Computed values

## triclinic CuTaVO6 in P-1, #2, P-1 ordering, 33% unlike pairs
PET-OMat-S (machine-learned potential) results
remark: not the ground state
mean atomic volume: 12 Å³ per atom

## Cu2ZnSnSe4 in I-42m
SevenNet-0 (machine-learned potential) results
mean atomic volume: 24 Å³ per atom
observed: volume = 22.93 Å³/atom (diffraction)